compound	symmetry	case	lab value	functional	result
Al₂IrNb₃	P6/mmm	(202̄1) face	-	r²SCAN	γ_surf 2.23 J m-2
Bi₂O₁₂W₃	Pca2₁	chlorine interstitial	-	the study of a defect (r2SCAN, against HSE06's band edges)	mid-gap defect formation energy in the most favourable chemical-potential limit 3.51 eV; chlorine interstitial defect formation energy relative to the pure element, with the Fermi level at midgap 2.31 eV
Ir3Ga	P63/mmc	-	-	r²SCAN	ΔHf -0.06 eV atom⁻¹
ordered BeSn₀.₅Si₀.₅As₂	C2	-	-	r2SCAN+rVV10	B0 77 GPa
Ag₂CoGeO₄	Pc	-	-	r2SCAN+U	volume 13.8 A^3/atom
Al₄N₈W₃	P6₃/mmc	(101̄1) face	-	r²SCAN	γ_surf 2.08 J m-2
FeO₃V	R3̄	-	-	r2SCAN+U	volume 10.1 A^3/atom
N₂W	P6̄m2	-	-	r²SCAN	ΔHf -0.36 eV atom⁻¹
As₄HfO₂₀Sc₄Si	I4₁/a	-	-	G0W0 with spin-orbit coupling	calculated E_gap 6.91 eV
Cd2Ga6S11	C2	-	-	r²SCAN	net magnetic moment μ 0.00 Bohr magnetons per atom
L12 CoPd₃	-	(111) face	-	r²SCAN	r2SCAN-calculated energy of nondissociative adsorption of H₂O -0.58 eV
monoclinic AlGaO₃	-	vanadium on the aluminum site	-	derived from HSE06, and from the study of a defect (r2SCAN, against HSE06's band edges)	depth of the V acceptor level from the nearest band edge 0.40 eV
NbNi₆Zr	P6̄m2	(0001) face, non-spin-polarized	-	r²SCAN	γ_surf 2.19 J m-2
AgAu₁₃Cu₈Pd₂	Cmm2	-	-	r²SCAN	volume 15.3 A^3/atom
AuO₃Sr₂	C2/m	-	-	r2SCAN+rVV10	ΔHf -2.15 eV atom⁻¹
Al₅In₇Sn₃Zr₅	F222	(051) face	-	LDA	E_vac − EF 4.27 eV
Hf3Ni3Sb4	I-43d	-	-	r²SCAN	B0 134 GPa
La₈N₁₆SrZr₇	P1	-	-	r²SCAN	net magnetic moment μ 0.00 Bohr magnetons per atom
Hf₅N₉Sr₄	P2₁/m	-	-	r²SCAN	surface energy of the most stable facet and termination 0.87 J m-2
SiW₂	P4/mmm	-	-	r²SCAN	crystallographic density Dx 14.91 g/cm³; decomposition energy ΔEd (compound minus competing phases) -1 meV per atom; density of states at the Fermi level 0.27 per eV per atom
Bi₃Sr	Pm3̄m	-	-	r²SCAN	crystallographic density Dx 9.20 g/cm³; decomposition energy ΔEd (compound minus competing phases) 55 meV per atom; atomization energy per atom 2.64 eV atom⁻¹; density of states at the Fermi level 0.44 per eV per atom
Co₃SiW₂ Laves phase	-	-	-	r²SCAN	shear modulus 174 GPa; elastic modulus 441 GPa
C₃F₄	Pbcn	-	C3F4 (P21/c): volume 12.88 Å³/atom (100 K, diffraction)	r2SCAN+rVV10	volume 11.3 A^3/atom
ordered Ga₀.₅Al₀.₅As	Pna2₁	-	-	r2SCAN+rVV10	B0 76 GPa